compound, symmetry, system, theory, result, expt.
orthorhombic Au3Ga3Sb2, Pmm2, -, PET-OMAD-S (machine-learned potential), formation energy -0.04 eV per atom, -
MnFeGa2, P4/mmm, -, PET-OMat-S (machine-learned potential), volume 13.1 Å³ per atom, -
cubic ordered Si0.125Ge0.875, P-43m, -, r2SCAN meta-GGA, volume 22.5 Å³ per atom, -
Ti3C2Si, P63/mmc, -, GGA-PBE, formation energy -0.88 eV per atom, -
rhombohedral Mg2HfSiO6, R3, -, r2SCAN+D3(BJ), volume 9.8 Å³ per atom, -
monoclinic NiWO4, P2/c, "biaxially strained by +1.5% in the (001) plane, cell otherwise fixed", r2SCAN meta-GGA, calculated band gap 1.76 eV, "NiWO4 (P2/c): optical gap 3.0 eV (from a Tauc plot that assumes an indirect gap, at room temperature, by optical absorption, on a platelet of compacted powder)"
ZnCdP2S6, -, sheet, GLLB-SC, hole mass (harmonic mean over directions) 0.769 m_e, -
trigonal LuScF6, P-3m1, -, SevenNet-l3i5+D3(BJ) (machine-learned potential), elastic constant C44 32.21 GPa, -